Calculated properties

Crystal; Symmetry; Case; observed; Functional; Remark; Result
BaPdAg; P6₃/mmc, no. 194; -; -; DFT (PBEsol); -; volume 26 Å³ per atom
PbAs₂O₆; P6₃/mcm, no. 193; -; -; G₀W₀@r²SCAN (with r²SCAN's spin-orbit coupling added); -; "computed least direct gap by G0W0 with spin-orbit coupling 5.01 eV; computed excess of the least direct gap over the band gap by G0W0 with spin-orbit coupling 0.37 eV"
Lu₂O₂ICl; P4mm, no. 99; -; -; r²SCAN+rVV10; -; volume 20 Å³ per atom
RbK₃Se₄; C2, no. 5; -; -; an optimally tuned hybrid (PBE-based, with a spin-orbit correction); -; computed excess of the least direct gap over the band gap, by the optimally tuned hybrid 0.13 eV
CuBr doped to 10^19.4 cm⁻³ with lithium, grown at 200 °C in 10^−3 bar of hydrogen with the anion chemical potential a fraction 1 of the way from the anion-poor to the anion-rich limit, and subsequently annealed at 200 °C; -; -; -; VASP (PBEsol with hybrid band edges); "hydrogen from H2 or its compound with the anion, whichever gives it the lower chemical potential; a lower limit"; log10 of the solubility per cm³ 21.50
(112)-oriented Pd₂B₂O surface; I4/mmm, no. 139; -; -; DFT (PBE); -; work function 4.7 eV
BaRh₃Ge₂; Imma, no. 74; -; -; DFT (r2SCAN); -; net moment 0.0 μB per atom
0.7 µm of InP, doped to 1e15 cm⁻³; -; -; -; DFT (PBEsol); -; energy above the binaries 0.0 meV per atom
Mg3Rh8Tl4Sn3; R-3m; -; -; DFT (r2SCAN); -; "density 10.64 g/cm³; energy above competing phases 86 meV/atom; cohesive energy 4.08 eV/atom; states at Fermi level 0.47 per eV per atom"
β-PrZnPO; -; -; -; DFT (r2SCAN); -; energy of formation -2.0 eV per atom
SnO doped to 10^19.15 cm⁻³ with lithium and grown at 540 °C with the anion chemical potential a fraction 1 of the way from the anion-poor to the anion-rich limit; -; -; -; HSE (33% exact exchange); -; acceptor level 0.0606 eV
NaLiS; P4/nmm, no. 129; -; -; r²SCAN+U ΔSCF, scaled to measurement; -; "energy of Eu²⁺'s lowest 4f-5d absorption 2.60 eV; energy of Eu²⁺'s 5d-4f emission 2.37 eV"
Pt/Ru(0001), 400 °C, 10000 Pa; -; -; -; our DFT code (PBE); counted from water less hydrogen; energy of adsorbed O 1.87 eV
BaAuSi; P2₁3, no. 198; V_Ba⁰; -; DFT (r2SCAN); -; "energy of a vacancy of the least electronegative element 2.89 eV; change of the net moment by a vacancy 0.00 μB"
AcPdSi₃; I4mm, no. 107; -; -; DFT (r2SCAN); -; "density 7.18 g/cm³; energy above competing phases -8 meV/atom; cohesive energy 5.00 eV/atom; states at Fermi level 0.22 per eV per atom"
(110)-oriented CuAl2-type Zr₂Fe surface; -; spin-paired calculation; -; DFT (PBE); -; work function 3.4 eV
SrPbSe2; R-3m; -; -; r²SCAN+rVV10; -; energy of formation -1.5 eV per atom
layer of GaP 1.8 micrometers thick with 1 × 10¹⁶ dopants per cubic centimeter; -; -; -; golden-rule ionisation rates on PBE orbitals with energies matched to HSE06; -; electrons' ionisation threshold 3.66 eV
dilute solid solution of cadmium in copper held at 445 °C and −0.8 GPa; -; -; -; our DFT code (LDA); positive pressure is hydrostatic tension; "exchange barrier 0.495 eV; log10 of the solute's D in cm²/s -16.12"
Pt/Co/Ru(0001) at 150 °C; -; -; -; RPBE; -; lowest exchange energy with the second layer 0.44 eV
(110)-oriented chalcopyrite cadmium germanium phosphide surface; -; -; CdGeP2 (chalcopyrite, I-42d): electron affinity 3.98 eV; HSE06, with the vacuum from r²SCAN+rVV10; -; "ionisation energy by HSE06 5.57 eV; electron affinity by HSE06 3.82 eV"
hafnium(IV) nitride; C2/m, no. 12; -; -; DFT (r2SCAN); -; net moment 0.0 μB per atom
Rb2ThF6; P-62m; -; volume 17.29 Å³/atom (diffraction); DFT (r2SCAN); -; volume 17 Å³ per atom
Sr3YInO6; R-3c; -; -; DFT (r2SCAN); -; "density 5.60 g/cm³; energy above competing phases 35 meV/atom; cohesive energy 5.55 eV/atom"